Calculated properties

formula	symmetry	case	method	remark	result	measured
ordered KNa0.5Li0.5Se	P-4m2	-	HSE	-	calculated minimum direct energy gap 3.386 eV	-
ordered Ba0.5Sr0.5Mg2As2	C2/m	-	vdW-DF3-opt1	doubtful: it includes the strain energy of another functional's geometry	E_form -1.04 eV per atom	-
ordered Sr0.5Ca0.5F2	P4/mmm	-	GGA-PBEsol	-	E_form -3.95 eV per atom	-
VZrSi	P4/nmm	-	optB86b-vdW	-	D(E) averaged from about 0.2 eV below to about 0.2 eV above E_F 0.494 states/eV per atom	-
Pb5SnSi2	I-4	-	r2SCAN+SOC	-	D(E) averaged from about 0.4 eV below to about 0.4 eV above E_F 0.153 states/eV per atom	-
Re3Si4	I4/mmm	at a pressure of 16 GPa	PET-MAD-S 1.6 (machine-learned potential)	without LO-TO splitting	highest Γ-point phonon frequency 462 1/cm	-
Mn2TiCrTa2	C2/m	same cell size and shape as Ta2CrMn2Co	GGA-PBEsol	-	D(E) averaged from about 0.2 eV below to about 0.2 eV above E_F 1.003 states/eV per atom	-
Tl2Li3Br5	C2/m	-0.5% biaxial strain parallel to (001)	r²SCAN	-	first-shell Br bond distance (max.) 2.835 Å; out-of-plane strain ε_⊥ for the (001) orientation 0.464 %	-
NbScS4	P2/c	-	HSE	-	E_form -1.32 eV per atom	-
WMo2Nb3B6	C2	-	MACE-MPA-0 (machine-learned potential)	-	E_form -0.65 eV per atom	-
hexagonal SnMn3	P63/mmc	-	r²SCAN	-	magnetic moment 2.80 μB/atom	-
L10 PtZn	P4/mmm	-	GGA-PBEsol	-	mean atomic volume 14.0 Å³ per atom	volume = 14.40 Å³/atom (diffraction)
InP	-	biaxially strained by +2% in the (110) plane, cell otherwise fixed	r²SCAN	-	total energy per atom referenced to zero strain 10.06 meV per atom; average in-plane stress (tensile positive) 2.994 GPa	-
CrIr5	Cmmm	-	MACE-MPA-0 (machine-learned potential)	without LO-TO splitting	highest Γ-point phonon frequency 219 1/cm	-
ZnNiLa2	Fm-3m	-	r2SCAN+rVV10	-	mean atomic volume 23.9 Å³ per atom	-
GeC	P-6m2	-2% biaxial strain in the (0001) plane	DFT-LDA	-	total energy per atom referenced to zero strain 16.95 meV per atom; average in-plane stress (tensile positive) -11.13 GPa	-
Al3CuAs2Se2	P-4m2	-	GGA-PBEsol	doubtful	average high-frequency dielectric constant 8.994; direction-averaged n(0) 2.999	-
Mg2Ge	P4/nmm	-	DFT-LDA	doubtful: it includes the strain energy of another functional's geometry	E_form -0.22 eV per atom	Mg2Ge (Fm-3m): formation enthalpy = -120 kJ/mol (most negative of the published measurements)
Al4Co	I4/mmm	-	MS1	-	D(E) averaged from about 0.2 eV below to about 0.2 eV above E_F 0.380 states/eV per atom	-
Cs2WO2S2	C2/c	-	DD-RSH-CAM+SOC	-	calculated minimum direct energy gap 5.248 eV	-
L12 Ir3Ta	Pm-3m	-	GGA-PBEsol	-	lowest zone-center optical phonon frequency (negative if imaginary) 130.0 1/cm	-
Ti2N2O	I4/mmm	-	r²SCAN	doubtful	CBM effective mass 0.32 m₀	-
Pd2NiTi2	Cm	-	PET-OMat-S (machine-learned potential)	-	modulus of rigidity (Hill average) 39.89 GPa; aggregate Young's modulus Y (VRH) 110.1 GPa; maximum phonon frequency at Γ (simulation cell) 264.0 1/cm; mixing energy relative to Ti2Ni3 and Ti2Pd3 in the C2/m structure 24.40 meV per atom; isotropic Poisson ratio (VRH) 0.381; longitudinal sound velocity v_l (polycrystalline) 4.992 km s⁻¹	-
SnPt3Ti3Si2	Imm2	-	r²SCAN	-	mean atomic volume 17.8 Å³ per atom	-
Ir3V	Pmmn	-	MACE-MPA-0 (machine-learned potential)	-	energy relative to the P63/mmc phase 55.47 meV per atom	-
In4Sr3O9	R3	-	GGA-PBEsol	-	E_form -2.10 eV per atom	-
ordered Cs0.5K0.5CdAs0.75P0.25	Cm	-	TM	doubtful: it includes the strain energy of another functional's geometry	mixing energy relative to CsKCd2P2 and CsKCd2As2 in the P-3m1 structure 1.914 meV per atom	-
Rh3P3I5Br	P31m	-	HISS+SOC	-	calculated minimum direct energy gap 0.294 eV	-
BiBa4AsO8	Cmmm	-	HISS+SOC	-	calculated energy band gap 3.01 eV	-
HfNi2Si2	I4/mmm	+2% uniaxial strain along [001], other dimensions held	r²SCAN	-	ρ_ab (phonon-limited, 300 K) 16.74 μΩ-cm; phonon-limited resistivity along the c axis at 300 K 8.820 μΩ-cm; electron-phonon interaction constant lambda 0.302; electron MFP at 300 K 8.469 nm	-
Al2Ru3Ta	P4/mmm	-	r²SCAN	-	mean atomic volume 14.2 Å³ per atom	-
La2ZrScGe2	Immm	at 2 GPa	PET-OMAD-S (machine-learned potential)	-	mean atomic volume 23.9 Å³ per atom	-